Computed values

Calculations on P2O5 (I2_13) with DFT-PBE yield a V/N of 18.0 Å³/atom. Experimentally, P2O5 (Pnma) has a volume of 11.69 Å³/atom (diffraction).

With r2SCAN+U fit to orders, Monte Carlo, we obtain for TlNiCl3 (Pm-3m) (transition: Néel) a T_N from exchange constants fitted to spin-configuration energies of 338 K. As measured, TlNiCl3 (P63/mmc) has a Néel temperature of 13 K (magnetic susceptibility).

With DFT (r2SCAN), we obtain for Cu2CdSe6 (Pnnm) a ρ_calc of 6.13 g cm⁻³, an E_hull (compound itself excluded from the hull) of 37 meV/atom, an energy of cohesion of 2.89 eV atom⁻¹ and a density of states at the Fermi energy of 0.38 per eV per atom.

With DFT-PBE, we obtain for Sr2Fe2N3 (C2/c) a maximum atomic magnetic moment μ_max of 1.47 μ_B, a magnetization of 0.00 T, a magnitude of the spin polarization at the Fermi level of 0.0 % and an E(lowest non-FM order) − E(FM) of -172 meV per magnetic atom.

Calculations on CsIrS2 (R-3m) with DD-r2SCANH with spin-orbit coupling yield an energy by which the lowest direct gap exceeds the band gap with the DD-r2SCANH functional of 0.19 eV.

Calculations on CaBiO2I (Cmmm) with hybrid DFT (HSE06) yield a calculated E_g of 3.43 eV.

With hybrid DFT (HSE06), we obtain for BeO (Cmc21) a calculated E_g of 9.01 eV. In experiments on BeO (P63mc), the band gap is 10.6 eV.

Calculations on hexagonal Laves phase MgCo2 with DFT (r2SCAN) yield a ρ_calc of 5.96 g cm⁻³, an E_hull (compound itself excluded from the hull) of 24 meV/atom, an energy of cohesion of 3.70 eV atom⁻¹ and a density of states at the Fermi energy of 0.78 per eV per atom.